Formula; Space group; System; Method; Remark; Formation energy [eV/atom]; measured
Pt2Al; I4/mmm; -; r2SCAN+SOC; -; -0.83; Pt2Al (Pmma): formation enthalpy -264 kJ/mol (quoted from the de Boer 1988 and Pretorius 1991 compilations)
Zr4NiCo; I422; -; DFT (PBEsol); -; -0.32; -
TaAu3Zn2; P4/mmm; -; r2SCAN meta-GGA; -; -0.17; -
intermetallic VPdPt4; C2/m; -; r2SCAN meta-GGA; -; -0.32; -
BiSbTe2Se2; Cm; 1 + 1 superlattice; PET-MAD-S 1.6 (machine-learned potential); -; -0.24; -
intermetallic TiIr; P4/mmm; -; SevenNet-l3i5 (machine-learned potential); -; -0.87; -
cadmium zinc bismuth antimonide CdZn2BiSb; P3m1; 3:3 superlattice; DFT (PBEsol); -; 0.08; -
intermetallic TiNi2Pt2; P2/m; 1:1 superlattice; r2SCAN+rVV10; doubtful: it includes the strain energy of another functional's geometry; -0.24; -
intermetallic CdTiAlGa; Pmmm; 1:1 superlattice; DFT-LDA; -; -0.31; -
CuPdAu2Ni2Sn4; P3m1; 2:2 superlattice; PET-OMat-S (machine-learned potential); -; -0.17; -
HfZrAl3; Cc; 2 + 2 superlattice; LAK; doubtful: it includes the strain energy of another functional's geometry; -0.53; -
Cd4MgHgSe4Te2; Pmn2_1; 2:2 superlattice; PET-MAD-S 1.6 (machine-learned potential); -; -0.72; -
BaSrFeRuO6; F-43m; 1:1 superlattice; r2SCAN meta-GGA; not the ground state; -2.19; -
silver aluminum gallium oxide Ag2AlGaO4; P-3m1; 1:1 superlattice; RPA@r2SCAN; -; -1.82; -
barium zirconium arsenide BaZrAs2; P6_3/mmc; -; DFT (PBEsol); -; -1.14; -
cobalt zirconium silicide Co2ZrSi2; I4/mmm; -; RPA@r2SCAN; -; -0.70; -
Y4Ru2Zn2BC; Pmma; 2:2 superlattice; MACE-MPA-0 (machine-learned potential); -; -0.34; -
AgIn3SbAsSe2; Pm; 2:2 superlattice; AM05; doubtful: it includes the strain energy of another functional's geometry; -0.26; -
iron rubidium selenide Fe2RbSe2; I4/mmm; -; SOGGA; doubtful: it includes the strain energy of another functional's geometry; -0.46; -
intermetallic Hf4Co2NiPd; Pmm2; 2:2 superlattice; r2SCAN meta-GGA; -; -0.44; -
lutetium selenide LuSe2; P4/nmm; -; PET-OMat-S (machine-learned potential); -; -1.45; -
ruthenium oxide RuO2; P4_2/mnm; -; DFT (PBEsol); -; -1.13; formation enthalpy -305 kJ/mol
La2Y2GePTe2; Cmmm; 3 + 3 superlattice; r2SCAN+SOC; doubtful: it includes the strain energy of another functional's geometry; -1.54; -
V4C2SnGe; P-6m2; 1:1 superlattice; optB88-vdW; doubtful: it includes the strain energy of another functional's geometry; -0.44; -
Co10CuPd; P-6m2; 1 + 1 superlattice; DFT (PBEsol); -; 0.06; -
TaNbRu2Co2Al2; P-4m2; 1:1 superlattice; HSE06 hybrid DFT; doubtful: it includes the strain energy of another functional's geometry; -0.71; -
TaNbV2Cr2; P-4m2; 2 + 2 superlattice; DFT (PBEsol); -; -0.13; -
vanadium tungsten boride VWB4; Pmmm; 1:1 superlattice; r2SCAN meta-GGA; -; -0.42; -
gold copper silver sulfide AuCuAgS2; P4/mmm; 1:1 superlattice; DFT (PBEsol); -; 0.00; -
intermetallic NbNi2; Fd-3m; -; TM; doubtful: it includes the strain energy of another functional's geometry; -0.19; -
Ba2H2O2BrCl; P3m1; 1 + 1 superlattice; optPBE-vdW; -; -2.26; -
intermetallic Ag6InSn; Cmmm; 1:1 superlattice; r2SCAN meta-GGA; -; 0.00; -